Computed values

With PBEsol, we obtain for TaCrW₂C₃ [R3m, no. 160] (P = 3 GPa) a volume of 10.7 Å³/atom.
Calculations on CS₁₄ [R3̄m, no. 166] (P = 0.5 GPa) with r²SCAN+D3(BJ) yield a volume of 24.6 Å³/atom. As measured, CS14 (R-3m) at ambient pressure has a volume of 25.30 Å³/atom (diffraction).
With PBEsol, we obtain for RbLi₂LaCl₆ [R3̄, no. 148] (remark: without LO-TO splitting) a top optical phonon of 298 cm-1.
Calculations on Fe3Ge [Pm-3m] (+3% biaxial strain in the (001) plane) with r²SCAN+SOC yield a theoretical band gap of 0.00 eV.
With TASK, we obtain for TlSnSbBr6 [P312] (-2.4% biaxial strain in the (0001) plane) a theoretical smallest direct gap of 3.213 eV.
With LDA, we obtain for V₂CrRuN₄ [P3m1, no. 156] (ε_[11̄00] = -2.4%, uniaxial) a density of states within about 0.2 eV of the Fermi level of 0.610 states/eV per atom.
With MS-PBEl, we obtain for AgAu₃In [P1̄, no. 2] (remark: doubtful: it includes the strain energy of another functional's geometry) an energy of formation of -0.09 eV/atom.
With MACE-MPA-0 (machine-learned potential), we obtain for Ga₂Se₂Te [I4₁md, no. 109] a volume of 30.0 Å³/atom. In experiments on it, the volume is 28.26 Å³/atom (diffraction).
With PBEsol, we obtain for Y₄AsSb₂Se [Imma, no. 74] (Imma ordering, 46% unlike pairs) a density of states within about 0.4 eV of the Fermi level of 0.267 states/eV per atom and an energy relative to the P2/m order of -0.025 meV/atom.
Calculations on Li₅AgS₄ [C2/m, no. 12] with SevenNet-l3i5 (machine-learned potential) yield an energy of formation of -0.87 eV/atom.
With MACE-MPA-0 (machine-learned potential), we obtain for Pt₂Si [P6̄2m, no. 189] (under +3% shear between [11̄00] and [112̄0]) an energy relative to the unstrained cell of -0.008 meV/atom and a shear stress of 0.064 GPa.
With PBEsol, we obtain for MnCo4Pd [P3m1] (remark: doubtful) a density of states within about 0.2 eV of the Fermi level of 1.136 states/eV per atom, a spin polarisation near the Fermi level of -14.60 % and a largest spin moment on one atom of 1.674 μB.
Calculations on SrZrTeO₆ [P312, no. 149] with PBEsol yield an elastic constant C33 of 91.22 GPa, an elastic constant C44 of 37.96 GPa, a Poisson's ratio (Hill average) of 0.302, a longitudinal speed of sound in a polycrystal of 5.431 km/s, a transverse speed of sound in a polycrystal of 2.892 km/s and an elastic Debye temperature of 391.8 K.
With r²SCAN, we obtain for MoRh₂Co [Cmcm, no. 63] a density of states within about 0.2 eV of the Fermi level of 0.542 states/eV per atom, a spin polarisation near the Fermi level of 8.56 % and a largest spin moment on one atom of 1.513 μB.
With HSE06+D3(BJ), we obtain for C₁₂H₁₀Cl₂HgN₂O₄ [P1̄, no. 2] (P = 1.5 GPa) (remark: doubtful) a hole mass (harmonic mean over directions) of 1.721 m_e.
With MACE-MPA-0+D3(BJ) (machine-learned potential), we obtain for Cd₄SSe₂Te [P4̄m2, no. 115] a volume of 29.4 Å³/atom.